According to MS2, delta-AuSn (P6$_{3}$/mmc) has an E$_{form}$ of -0.20 eV/atom. As measured, it has a formation enthalpy of -31 kJ/mol (nickel arsenide structure). At the rev-vdW-DF2 level, chalcopyrite MnGeAs$_{2}$ shows a Mn spin magnetic moment m$_{s}$ of 3.66 Bohr magnetons. According to DD-RSH-CAM with spin-orbit coupling, RbSb (P2$_{1}$2$_{1}$2$_{1}$) (on the r2SCAN+rVV10 structure) has a computed electronic band gap of 1.36 eV. When RbSb (P212121) is measured, the band gap is 0.88 eV. At the HSE level, Li2SO4·H2O (P21) shows an a of 5.500 Å, a unit cell dimension c of 8.199 Å and a unit cell parameter beta of 107.32 degrees. When it is measured, a = 5.448, b = 4.834, c = 8.141 Å (single crystal, 90 K, single-crystal X-ray diffraction, on the paper's own axes). According to r²SCAN, yttrium gallium garnet (Y$_{3}$Ga$_{5}$O$_{12}$) has an E$_{form}$ of -2.81 eV/atom. At the AM05 level, vysotskite (PdS) shows a mean atomic volume of 16.9 A^3/atom. Measurements on PdS (P42/m) find a volume of 17.08 Å³/atom (diffraction). According to HSE06+D3, CaGa$_{2}$O$_{4}$ (Pna2$_{1}$) has an E$_{form}$ of -2.39 eV/atom. At the rev-vdW-DF2 level, α-Zr shows a c$_{33}$ of 169 GPa, a c$_{44}$ of 23.0 GPa and a c$_{66}$ of 39.6 GPa. In the lab, it shows a C33 of 171.6 GPa (α, single crystal, 73 K), a C44 of 32 GPa (hcp, single crystal, 298 K) and a C66 of 36 GPa (hexagonal, single crystal). At the PBEsol, harmonic, on the crystal relaxed again in that level, LiNiPO4 (Pnma) (remark: without LO-TO splitting) shows a highest phonon wavenumber at q = 0 (without LO–TO splitting) of 1085 1/cm. At the r2SCAN0 level, GdAgGe (P$\bar{6}$2m) shows an E$_{form}$ of -0.70 eV/atom. At the r2SCAN0 level, Ruddlesden–Popper Sr$_{3}$Ti$_{2}$O$_{7}$ shows a computed electronic band gap of 4.57 eV. In experiments on it, the band gap is 3.2 eV (layered perovskite). According to HSE, MnP-type CrAs has a Cr spin magnetic moment m$_{s}$ of 3.09 Bohr magnetons and an As spin magnetic moment m$_{s}$ of 0.00 Bohr magnetons. When it is measured, the ordered moment is 1.67 μB (MnP type, for Cr, double-helix order). At the revPBE level, C15 ZrV2 (Fd-3m) shows a V spin magnetic moment m$_{s}$ of 0.00 Bohr magnetons. According to vdW-DF-cx, rock-salt LaS (Fm$\bar{3}$m) has an a of 5.819 Å. In experiments on it, a = 5.86 Å (NaCl type). At the revPBE level, matlockite-type SrClF shows an E$_{form}$ of -3.13 eV/atom. According to GGA-PBE, klockmannite CuSe (P63/mmc) has an a of 4.030 Å and a unit cell dimension c of 17.558 Å. When it is measured, a = 3.939, c = 17.25 Å (powder, X-ray diffraction).